Calculated properties

TaNbTi6Si8 in Fmmm by DFT-PBE → E_form -0.47 eV/atom
AlGa3SbAs3 in R3m, no. 160 by DFT-PBE → E_form -0.31 eV/atom
TiSn2S6 in C2/m by DFT-r2SCAN (remark: doubtful: it includes the strain energy of another functional's geometry) → E_form -0.78 eV/atom
Pb3ZrSn2O9 in Amm2 by DFT-PBEsol → E_form -1.86 eV/atom
PbSeO3 in P21/m, sheet, 1 layer by SevenNet-0 (machine-learned potential) (remark: doubtful: it includes the strain energy of another functional's geometry) → E_form -1.00 eV/atom
CuIr3 in Pm-3m, no. 221 by DFT-PBEsol → E_form 0.23 eV/atom
InSbTe3 in C2/m by PBE+D3(BJ) → E_form -0.18 eV/atom
HfNbZr2Ti2N6 in Amm2, no. 38 by DFT-PBEsol → E_form -1.81 eV/atom
B1 AlN by DFT-r2SCAN → E_form -1.43 eV/atom [measured: AlN (hexagonal, P63mc): formation enthalpy = -318 kJ/mol (298 K)]
Na2ClBr in R-3m by DFT-PBE (remark: doubtful: it includes the strain energy of another functional's geometry) → E_form -1.72 eV/atom
HfPt2S5Te in Cm by r2SCAN+D3(BJ) → E_form -0.80 eV/atom
Ta3NbSe16I2 in F222, no. 22 by MACE-MPA-0 (machine-learned potential) → E_form -0.58 eV/atom
Ta2NbCo8Al in C2/m, no. 12 by DFT-PBE → E_form -0.28 eV/atom
Ge3N4 in I-43d, no. 220 by DFT-PBEsol (remark: doubtful) → E_form -0.11 eV/atom [measured: Ge3N4 (phase not stated): formation enthalpy = -65.3 kJ/mol (298 K)]
Hf4CN3 in I4/mmm by DFT-PBEsol → E_form -1.79 eV/atom
HfMoN2 in P-6m2, no. 187 by DFT-PBEsol → E_form -1.05 eV/atom
HfScW2VMo in Cm, no. 8 by DFT-r2SCAN → E_form -0.03 eV/atom
Pb3GeSn2 in P3m1 by DFT-PBEsol → E_form 0.22 eV/atom
Sc4AlInN6 in Cmmm, no. 65 by DFT-PBE → E_form -1.31 eV/atom
Nb3AsP2 in Imm2, no. 44 by DFT-PBE → E_form -0.91 eV/atom
NaCl-type SnSe by BLYP (remark: doubtful: it includes the strain energy of another functional's geometry) → E_form -0.35 eV/atom [measured: SnSe (Pnma): formation enthalpy = -88.7 kJ/mol (298.15 K)]
beta-GaS by PBEsol+D3(BJ) (remark: doubtful: it includes the strain energy of another functional's geometry) → E_form -0.73 eV/atom [measured: formation enthalpy = -1.088 eV/atom (298 K)]
Si5C3Ge2 in Cm, no. 8 by SCAN (remark: doubtful: it includes the strain energy of another functional's geometry) → E_form 0.17 eV/atom
Al5P3As2 in R3m by DFT-r2SCAN (remark: doubtful: it includes the strain energy of another functional's geometry) → E_form -0.69 eV/atom
In2Ga2S2TeSe in P31m, no. 157 by PET-OMat-S+D3(BJ) (machine-learned potential) → E_form -0.46 eV/atom
AgCu5I6 in Pm, no. 6 by DFT-r2SCAN (remark: doubtful: it includes the strain energy of another functional's geometry) → E_form -0.33 eV/atom
β-Ga2O3 in C2/m, no. 12 by PBEsol+D3(BJ) (remark: doubtful: it includes the strain energy of another functional's geometry) → E_form -1.99 eV/atom [measured: formation enthalpy = -1080 kJ/mol (298 K)]
Al3In5Ga2As4Sb6 in Pm, no. 6 by PET-MAD-S 1.6 (machine-learned potential) → E_form -0.30 eV/atom
K2ZnCdO3 in P2_1, no. 4 by DFT-PBE (remark: doubtful: it includes the strain energy of another functional's geometry) → E_form -1.23 eV/atom
TiGeO4 in Cmmm, no. 65 by r2SCAN+rVV10 (remark: doubtful: it includes the strain energy of another functional's geometry) → E_form -2.65 eV/atom
MgSn3O4 in Amm2, no. 38 by RPBE+D3 (remark: doubtful: it includes the strain energy of another functional's geometry) → E_form -1.49 eV/atom
MgCdZnO3 in P3m1, no. 156 by DFT-PBE → E_form -1.66 eV/atom